Al2TeSe4 [I4/m], -1% uniaxial strain along [110] by DD-RSH-CAM -> calculated lowest direct bandgap 2.753 eV
Ca4SOF4 [C2/m] by MS1 (remark: doubtful: it includes the strain energy of another functional's geometry) -> formation energy -3.35 eV atom⁻¹
tetragonal ordered Cs0.5K1.5Se [P-4m2] by LDA -> effective mass of electrons 0.30 mₑ
ZnPbSn2P3Sb [P1], +1% biaxial strain in the (100) plane by GAM -> strain energy 0.910 meV/atom, mean in-plane stress σ_∥ (positive = tensile) 0.516 GPa
tetragonal LaTeBr [P4/nmm], keeping the LaTeCl lattice by r²SCAN -> avg. NN distance r_NN 3.136 angstrom, mean distance between the bromine site and the 8 closest atoms 3.162 angstrom
rhombohedral ordered CaHg0.5Zn0.5Se2 [R3m] by PET-MAD-S 1.6 (machine-learned potential) -> second-order elastic constant C44 2.95 GPa, VRH Poisson's ratio 0.409
tetragonal MgTiGa2 [P4/mmm] by LDA -> near-Fermi-level density of states (DOS, window half-width ≈ 0.2 eV) 0.359 states/eV per atom, average Fermi velocity 5.399 10⁵ m/s
anticotunnite lithium oxide by GGA-PBEsol (remark: without LO-TO splitting) -> highest Γ-point phonon frequency 670 cm-1 [experiment: Li2O (antifluorite, Fm-3m): highest zone-centre phonon = 520 cm⁻¹ (powder, Raman spectroscopy)]
orthorhombic SrPbO2 [Pmmn] by r²SCAN+rVV10 (remark: doubtful) -> orientationally averaged effective hole mass (harmonic average) 1.451 mₑ
sphalerite zinc telluride by r²SCAN (remark: without LO-TO splitting) -> highest Γ-point phonon frequency 176 cm-1 [experiment: highest zone-centre phonon = 177 cm⁻¹ (zinc blende, single crystal, 300 K, off-resonance Raman)]
cubic Ba2AgSb [Fm-3m], keeping the Ca2AgSb lattice by HSE -> calculated band gap 0.19 eV
tetragonal ZrNi2Si2 [I4/mmm], ε_[001] = +0.75%, uniaxial by GGA-PBEsol -> ρ_ph(300 K) in the ab plane 15.49 micro-ohm cm, 300 K lattice-scattering resistivity along c 8.606 micro-ohm cm, e-ph coupling constant 0.275, electronic mean free path at T = 300 K 8.693 nm
rhombohedral Mo2Mn3Si [R-3m] by SevenNet-l3i5 (machine-learned potential) -> softest optical mode frequency at q = 0 (negative if unstable) 82.36 cm-1
monoclinic K2Li2TiSe4 [C2/m] by HSE12 -> calculated band gap 1.37 eV
CuInTe2 [I-42d] by r²SCAN -> softest optical mode frequency at q = 0 (negative if unstable) 51.28 cm-1, κ_l,avg (300 K) 7.874 W m-1 K-1, basal-plane (⊥ c) lattice thermal conductivity at T = 300 K 7.913 W m-1 K-1, direction-averaged lattice contribution to the thermal conductivity at 300 K with every element isotopically pure 7.973 W m-1 K-1 [experiment: thermal conductivity = 4.9 W/(m K) (chalcopyrite, 300 K)]
rhombohedral ordered MgSe0.8Te0.2 [R3m] by PET-OMat-S (machine-learned potential) -> compression modulus 42 GPa